r2SCAN predicts that Ti4Rh4As3P in Pm has a density of 8.122 g/cm³, a mean distance to the nearest neighbour of 2.459 Å, a lattice constant a of 6.339 Å, a lattice constant b of 3.770 Å, a lattice constant c of 7.348 Å and a β of the conventional cell of 90.30 °. HSE06 gives MgHgSn2O6 in R3 a density of 7.548 g/cm³, a mean distance to the nearest neighbour of 2.069 Å, a lattice constant a of 5.417 Å, a lattice constant c of 14.50 Å and a mean distance from the Hg site to its 6 nearest neighbours of 2.456 Å. r2SCAN predicts that hexagonal CeNiAl in P-62m has a density of 6.852 g/cm³, a mean distance to the nearest neighbour of 2.696 Å, a lattice constant a of 6.865 Å, a lattice constant c of 4.023 Å and a mean distance from the Al site to its 12 nearest neighbours of 2.930 Å. Measurements on it find a = 6.98, c = 4.02 Å (ZrNiAl type). r2SCAN predicts that Ca5Au4Al in P4/mmm has a density of 7.033 g/cm³, a mean distance to the nearest neighbour of 3.129 Å, a lattice constant a of 3.641 Å, a lattice constant c of 18.08 Å and a mean distance from the Al site to its 14 nearest neighbours of 3.402 Å. r2SCAN predicts that orthorhombic TaAsSe in Immm has a density of 9.783 g/cm³, a mean distance to the nearest neighbour of 2.647 Å, a lattice constant a of 3.591 Å, a lattice constant b of 5.181 Å, a lattice constant c of 12.22 Å and a mean distance from the Se site to its 4 nearest neighbours of 2.764 Å. PBEsol gives cubic RbLi3Ta4O12 in Im-3 a density of 7.578 g/cm³, a mean distance to the nearest neighbour of 2.053 Å, a lattice constant a of 7.651 Å and a mean distance from the Rb site to its 12 nearest neighbours of 2.744 Å. PBEsol gives ThCr2Si2-type BaRu2As2 a density of 7.845 g/cm³, a mean distance to the nearest neighbour of 2.615 Å, a lattice constant a of 4.146 Å, a lattice constant c of 12.05 Å and a mean distance from the Ru site to its 4 nearest neighbours of 2.411 Å. In the lab, it shows a = 4.152, c = 12.25 Å (ThCr2Si2-type tetragonal, 300 K, powder XRD). r²SCAN+D3(BJ) predicts that trigonal CuAl2GeO6 in P-3m1 has a density of 4.603 g/cm³, a mean distance to the nearest neighbour of 1.836 Å, a lattice constant a of 2.971 Å, a lattice constant c of 13.51 Å and a mean distance from the Cu site to its 6 nearest neighbours of 2.049 Å. r2SCAN gives Ni7AuSn8 in P-3m1 a density of 9.144 g/cm³, a mean distance to the nearest neighbour of 2.563 Å, a lattice constant a of 8.003 Å, a lattice constant c of 5.099 Å and a mean distance from the Au site to its 8 nearest neighbours of 2.714 Å. HSE06+D3 gives triclinic C9H6AuClN3PS3 in P-1 (at p = 6 GPa) a density of 3.190 g/cm³, a mean distance to the nearest neighbour of 1.336 Å, a shortest distance from C to its first shell of neighbours of 1.073 Å, a longest distance from C to its first shell of neighbours of 1.310 Å and a change in volume of -22.96 %. r2SCAN predicts that rhombohedral Ti3NbC2N2 in R-3m has a density of 5.907 g/cm³, a mean distance to the nearest neighbour of 2.145 Å, a lattice constant a of 3.061 Å, a lattice constant c of 29.99 Å and a mean distance from the Ti site to its 6 nearest neighbours of 2.149 Å. rev-vdW-DF2 predicts that 1T-NbS2 in P-3m1 has a density of 4.597 g/cm³, a mean distance to the nearest neighbour of 2.478 Å, a lattice constant a of 3.346 Å, a lattice constant c of 5.851 Å and a mean distance from the Nb site to its 6 nearest neighbours of 2.478 Å. As measured, NbS2 (P-3m1) has a = 3.42, c = 5.938 Å (film, 293 K, synchrotron powder XRD). As measured, NbS2 (rhombohedral, R3m) has a density of 4.4 g/cm³ (298 K). HSE06 predicts that rhombohedral YCr2AlO6 in R3 (R3 configuration, 50% heteroatomic pairs) (remark: not the ground state) has a density of 5.128 g/cm³, a mean distance to the nearest neighbour of 1.945 Å, a lattice constant a of 5.133 Å and a lattice constant c of 26.89 Å. HSE06 gives orthorhombic Zn2Hg2SSe2Te in Amm2 a density of 6.593 g/cm³, a mean distance to the nearest neighbour of 2.508 Å, a lattice constant a of 4.209 Å, a lattice constant b of 8.416 Å, a lattice constant c of 12.08 Å and a mean distance from the Hg site to its 4 nearest neighbours of 2.678 Å. r2SCAN predicts that tetragonal Ti3Co4 in I4/mmm has a density of 6.793 g/cm³, a lattice constant a of 2.998 Å and a mean distance from the Co site to its first shell of neighbours of 2.658 Å. PBEsol gives monoclinic Cd3Zn8 in C2/m a density of 7.891 g/cm³, a mean distance to the nearest neighbour of 2.635 Å, a lattice constant a of 10.21 Å, a lattice constant b of 3.763 Å, a lattice constant c of 10.40 Å and a β of the conventional cell of 115.0 °. r2SCAN predicts that tetragonal NbWCo8 in P4/m has a density of 10.46 g/cm³, a mean distance to the nearest neighbour of 2.427 Å, a lattice constant a of 5.641 Å, a lattice constant c of 3.734 Å and a mean distance from the Co site to its 12 nearest neighbours of 2.559 Å. HSE06 gives Mg2AgGaTe3Se in Cc a density of 4.669 g/cm³, a mean distance to the nearest neighbour of 2.588 Å, a lattice constant a of 12.56 Å, a lattice constant b of 8.851 Å, a lattice constant c of 8.800 Å and a β of the conventional cell of 90.45 °. rVV10 gives CdPI in Cmcm a density of 4.714 g/cm³, a mean distance to the nearest neighbour of 2.592 Å, a lattice constant a of 4.306 Å, a lattice constant b of 22.27 Å, a lattice constant c of 3.970 Å and a mean distance from the P site to its 4 nearest neighbours of 2.472 Å. r2SCAN gives AuNi8CuSn2 in P3m1 a density of 10.62 g/cm³, a mean distance to the nearest neighbour of 2.512 Å, a lattice constant a of 4.142 Å, a lattice constant c of 10.18 Å and a mean distance from the Au site to its 8 nearest neighbours of 2.535 Å. PBEsol predicts that Ti4Co5Al in P4/mmm has a density of 6.886 g/cm³, a mean distance to the nearest neighbour of 2.513 Å, a lattice constant a of 2.911 Å, a lattice constant c of 14.60 Å and a mean distance from the Co site to its 8 nearest neighbours of 2.524 Å. r²SCAN+D3(BJ) gives monoclinic Ti5S4Se6 in C2/m a density of 4.489 g/cm³, a mean distance to the nearest neighbour of 2.461 Å, a lattice constant a of 13.33 Å, a lattice constant b of 3.479 Å, a lattice constant c of 13.43 Å and a β of the conventional cell of 90.93 °. PBEsol gives MgAu2Al in Fm-3m a density of 11.16 g/cm³, a mean distance to the nearest neighbour of 2.781 Å, a lattice constant a of 6.423 Å and a mean distance from the Mg site to its 8 nearest neighbours of 2.781 Å. r²SCAN+D3(BJ) gives monoclinic C4H8N2Se4 in C2/m a density of 2.395 g/cm³, a mean distance to the nearest neighbour of 1.274 Å, a lattice constant a of 10.42 Å, a lattice constant b of 12.87 Å, a lattice constant c of 4.228 Å and a β of the conventional cell of 102.0 °.